First-principles data

formula  space group  system  method  remark  result  measured
Bi₂In₂Sb₂Te₉  Cm  2D sheet, 1-layer slab  r2SCAN  doubtful: it includes the strain energy of another functional's geometry  formation energy -0.24 eV/atom  -
MgHg₂Zn₂Se₅  I4̄m2  (1 0 0) surface plane, film 4.2 angstroms in thickness  PBEsol+D3(BJ)  doubtful: it includes the strain energy of another functional's geometry  surface energy 0.47 J/m2  -
RuAl₂  I4/mmm  Pb substituting for Ru (Pb_Ru), x_Pb = 11.1%  r2SCAN  -  net spin moment of the cell 1.926 μB; largest spin moment on one atom 0.361 μB  -
MgS₂  R3̄m  (112̄0) surface plane, film 5.9 angstroms in thickness  r2SCAN  -  electron affinity 3.56 eV  -
LiBa₂Fe₂N₃  C2/c  O substituting for N (O_N) (6-fold site), 1 of 12 replaced  PBEsol  -  density of states within about 0.4 eV of the Fermi level 0.493 states/eV per atom; net spin moment of the cell 0.004 μB; largest spin moment on one atom 1.600 μB  -
Ti₄As₃  I4̄3d  Sc substituting for Ti (Sc_Ti), 1 of 16 replaced  SOGGA11  -  density of states within about 0.4 eV of the Fermi level 0.860 states/eV per atom  -
In₂PAs  Pca2₁  -  HSE06  doubtful: the gap is so narrow that the bands may be crossed or inverted  computed band gap 0.11 eV  -
NiCu2Sn4  R-3m  -  r2SCAN+rVV10  -  volume 19.2 Å³/atom  -
Hf₄MoGe₃  I4/mcm  -  PBEsol  without LO-TO splitting  highest zone-center phonon 274 cm-1  -
NbMoS₃Se  Pm  2D sheet, 2-layer slab  r2SCAN+D3(BJ)  doubtful  work function 6.00 eV  -
Zr2Ir  I4/mcm  (101) surface, 6.4 Å film  PET-OMat-S (machine-learned potential)  -  surface energy 1.73 J/m2  -
Al3B5N5P3  Cm  neutral B interstitial, 32-atom cell, from the pure elements  HSE06+D3(BJ)  doubtful: it includes the strain energy of another functional's geometry  formation energy 1.29 eV  -
CsK2At3  P-3m1  -  r2SCAN+D3(BJ)-ATM+SOC  -  electron effective mass 0.28 m_e  -
SrRhAuGa₂  P4/nmm  neutral antisite Ga on the Sr sublattice (Ga_Sr), supercell size: 30 atoms, reference: pure elements  PBEsol  -  formation energy 2.55 eV  -
Hf₂Fe₃Sn  P6₃/mmc  neutral Fe vacancy (V_Fe), supercell size: 36 atoms, reference: pure elements  r2SCAN  -  formation energy 2.29 eV  -
BaVF6  R-3m  (11-20) surface, 11.1 Å film  r2SCAN  -  surface energy 0.24 J/m2  -
MgCdHf2Bi2  Cmcm  -  PET-OMat-S (machine-learned potential)  -  volume 25.2 Å³/atom  -
SrY₃Co  R3̄m  Zn substituting for Co (Zn_Co), 1 of 7 replaced  r2SCAN  -  lattice constant a 7.696 Å; lattice constant c 9.422 Å; mean distance from the doped site to its 6 nearest neighbours 2.885 Å; change in volume per atom 2.052 %  -
TiRhPtZn  I4̄m2  (1 0 0) surface plane, film 10.0 angstroms in thickness  vdW-DF2  -  density of states within about 0.2 eV of the Fermi level 0.777 states/eV per atom  -
GaBPAs  R3m  neutral antisite B on the As sublattice (B_As), -1.2% biaxial strain in the (0001) plane of the ordered structure, 28-atom supercell, referenced to the pure elements  SCAN+rVV10  -  formation energy 2.86 eV  -
CaMg₅Pt₆  Cmmm  -  PET-MAD-S 1.6 (machine-learned potential)  without LO-TO splitting  highest zone-center phonon 317 cm-1  -
Fr₂RbSb  P6₃/mmc  -  HSE06  -  formation energy -0.38 eV/atom  -
P₄N₆O  Pnnm  (0 1 0) surface plane, film 6.9 angstroms in thickness  PBEsol  -  surface energy 1.10 J/m2  -
MnIrCoAl  F4̄3m  (1 1 0) surface plane, film 4.1 angstroms in thickness  HSE06  -  density of states within about 0.2 eV of the Fermi level 0.247 states/eV per atom; largest spin moment on one atom 4.070 μB  -
BiSbO₄  I4₁/a  -  PBEsol+U  -  volume 13.6 Å³/atom  BiSbO4 (C2/c): volume = 12.86 Å³/atom (293 K, diffraction)
PdPt₃Ni₄Sn₈  I4mm  -  r2SCAN  -  formation energy -0.19 eV/atom  -
Mg₂STe  I4̄2d  -  SevenNet-0 (machine-learned potential)  -  formation energy -1.14 eV/atom  -
KNa2PO3S  Cm  neutral S vacancy, 32-atom cell  r2SCAN  -  computed widest gap near the Fermi level 2.869 eV; computed gap between filled and empty levels 2.869 eV  -
Ge₄Sn₄SeSTe₆  I4mm  -  r2SCAN  -  formation energy -0.15 eV/atom  -
Co₄Cu  -  (110)-oriented film, thickness ≈ 12 Å, indexed as {210} in the underlying cubic cell, Ru substituted for the outermost Co  PBEsol  -  magnetic moment 1.28 μB/atom  -
In₅Ga₂As₃Sb₄  Cm  Ge substituting for Ga (Ge_Ga) (next to 1 As and 3 Sb), 1 of 6 replaced  PBEsol  doubtful  substitution energy 0.75 eV  -
Ni4AuS8  F-43m  Fe substituting for Au, 1 in 4  r2SCAN+rVV10  -  density of states within about 0.4 eV of the Fermi level 0.480 states/eV per atom  -